Simulation summary

GFN1-xTB (tight binding) predicts that monoclinic titanium trisulfide [P2₁/m] (ε_biax = -0.75% in the (001) plane) has a hole effective mass mh* harmonically averaged over directions of 1.407 mₑ. When unstrained TiS3 (P21/m) is measured, the hole mass is 0.37 m_e (along a, nano-ARPES). DFT (r2SCAN) predicts that a 2D sheet of germanium monotelluride (biaxial in-plane strain ε = +1%) (remark: without LO-TO splitting) has a highest phonon wavenumber at q = 0 (without LO–TO splitting) of 198 1/cm. DFT (PBEsol) predicts that B2 BeTi has a theoretical density of 3.854 g/cc, an average nearest-neighbor distance of 2.516 angstrom, a cell parameter a of 2.905 angstrom and an average nearest-neighbor distance at the 8-coordinate Ti site of 2.516 angstrom. Experiment gives BeTi (Pm-3m) a = 2.94 Å (B2, CsCl type, metastable phase, approximate stoichiometry). PBE0@PBE predicts that tetragonal CdSnO₂ [P4mm] (keeping the ZnSnO₂ lattice) has a calculated lowest direct band-gap energy E_dir of 2.128 eV.